Sb₄Se₃S₃ (Pmc2₁, #26), C interstitial defect (Cᵢ)
functional: r²SCAN+rVV10, against HSE06's band edges
donor level below the CBM: 0.43 eV

Ag₂₄Mg₇SnF₄₈ (P1̄, #2)
functional: hybrid DFT (HSE06)
calculated energy gap: 0.00 eV

lithium metasilicate (Cmc2₁, #36)
functional: hybrid DFT (HSE06)
calculated minimum vertical gap between the valence and conduction bands: 7.49 eV
ρ: 2.54 g/cm^3
energy above the lowest-energy combination of other phases: -38 meV/atom
experiment: density 2.52 g/cm³

hexagonal ZrO (P-62m)
functional: DFT (LDA)
volume per atom: 12.3 Å³/atom
experiment: ZrO (Fm-3m): volume 12.33 Å³/atom (diffraction)

Co3Pt5 (Cmmm), interstitial Co
functional: DFT (r2SCAN)
remark: with the framework broken
binding energy (BE) of one additional Co atom: -2.40 eV

La₁₂Ni₂₃Rh₃₆Ga (P6̄m2, #187)
functional: DFT (r2SCAN)
modulus of rigidity (G): 72 GPa
E: 190 GPa

Mg2C3 (Pnnm)
functional: hybrid DFT (HSE06)
volume per atom: 12.5 Å³/atom

Sr₂₄Sb₈Po(BO₂)(BO₃)₇ (Amm2, #38)
functional: DFT (r2SCAN)
net magnetization: 0.00 μB per atom

Ge3SiO8 (P3221)
functional: DFT (r2SCAN)
remark: no self-trapped carrier was found
electron self-trapping energy: 0.00 eV

B2 FeCo (Pm3̄m, #221)
functional: r²SCAN+rVV10
highest magnetic moment on any atom: 3.08 μ_B
magnetization: 2.48 T
abs(P(E_F)): 19 %
energy of the lowest non-ferromagnetic order relative to the ferromagnetic state: 340 meV per magnetic atom
experiment: ordered moment 3.05 μB (ordered CsCl type, for Fe, approximate), saturation magnetisation 2.433 T (wairauite)

K₂BrCl (R3̄m, #166)
functional: r²SCAN+rVV10
modulus of rigidity (G): 10 GPa
E: 26 GPa

dizirconium silicide (303̄1) surface (P6̄2m, #189)
functional: DFT (r2SCAN)
surface energy γ: 2.10 J m-2

InHf₃N₂ (P6₃/mmc, #194)
functional: DFT (r2SCAN)
volume per atom: 15.0 Å³/atom

double perovskite Ca₂AlNbO₆
functional: r²SCAN+rVV10
ρ: 4.48 g/cm^3
energy above the lowest-energy combination of other phases: -34 meV/atom
cohesive energy per atom: 6.55 eV per atom

GdCrTeO₆ (P3̄1c, #163)
functional: DFT (r2SCAN)
volume per atom: 12.5 Å³/atom

Co₄Pt (I4/m, #87)
functional: DFT (r2SCAN)
ρ: 12.05 g/cm^3
energy above the lowest-energy combination of other phases: 58 meV/atom
cohesive energy per atom: 4.95 eV per atom
electronic DOS g(E_F): 0.92 per eV per atom

SrCaSmBiO6 (P-1), (001) surface
functional: r²SCAN+rVV10
remark: from the mean of two faces 0.8 eV apart; about 1.1 eV more on a face of like energy; 4f levels left out
semi-local DFT electron affinity (EA): 2.81 eV
E_vac − E_VBM (semilocal DFT): 5.39 eV

NiPdTe (1 1 1) surface (Pnma, #62), nonmagnetic calculation
functional: DFT (PBEsol)
surface energy γ: 0.94 J m-2

Zr8O3N2 (C2/m), (22-1) surface
functional: DFT (r2SCAN)
electron work function: 3.47 eV

lithium antimonide (Fm3̄m, #225)
functional: DFT (r2SCAN)
volume per atom: 17.5 Å³/atom
experiment: volume 17.75 Å³/atom (diffraction)

MgCl6 (P-1)
functional: r²SCAN+U, scaled to measurement
Mn²⁺ emission energy (r2SCAN+U): 1.57 eV

Sr₂GaPbN (P2₁/m, #11), neutral N-site vacancy (V_N), N-rich conditions
functional: DFT (r2SCAN)
ΔE_f: 1.65 eV

BaYAgSe₃ (Cmcm, #63)
functional: r²SCAN+rVV10
minimum site-exchange energy of two unlike atoms: 2.02 eV

cadmium tin phosphide chalcopyrite
functional: evGW0
calculated energy gap: 1.17 eV
experiment: band gap 1.15 eV (chalcopyrite)

CdGaON (Pca2₁, #29)
functional: mTASK
calculated lowest vertical gap relative to E_g at the mTASK level: 0.00 eV

Sc₅GeTe₄ (101̄1) surface (R3̄m, #166)
functional: r²SCAN+rVV10
surface energy γ: 1.02 J m-2

Ca₃Zr₂O₇ (Cmc2₁, #36)
functional: hybrid DFT (HSE06)
calculated energy gap: 5.65 eV

1T-titanium ditelluride
functional: DFT (r2SCAN)
sliding energy barrier: 1.55 meV/Å²
sliding barrier ΔE_slide (larger value if there are two inequivalent gaps): 1.55 meV/Å²

monoclinic palladium diselenide
functional: hybrid DFT (HSE06)
calculated minimum vertical gap between the valence and conduction bands: 1.02 eV
bandgap calculated with spin–orbit coupling (SOC): 0.89 eV
ρ: 6.90 g/cm^3
energy above the lowest-energy combination of other phases: 36 meV/atom
experiment: PdSe2 (Pbca): band gap 0.4 eV (thermal gap); PdSe2 (distorted pyrite-type orthorhombic, Pbca): density 6.77 g/cm³

AgIn (Pnma, #62)
functional: RPBE
remark: on (210)
RPBE electric double-layer capacitance: 17.3 μF/cm²
RPBE potential of zero charge U_PZC: -0.81 V

Zr₆CuO (0 1 0) surface (P1̄, #2)
functional: r²SCAN+rVV10
electron work function: 3.44 eV

Cu₂GaAlTe₄ (I4̄, #82)
functional: hybrid DFT (HSE06)
heat of formation: -0.47 eV per atom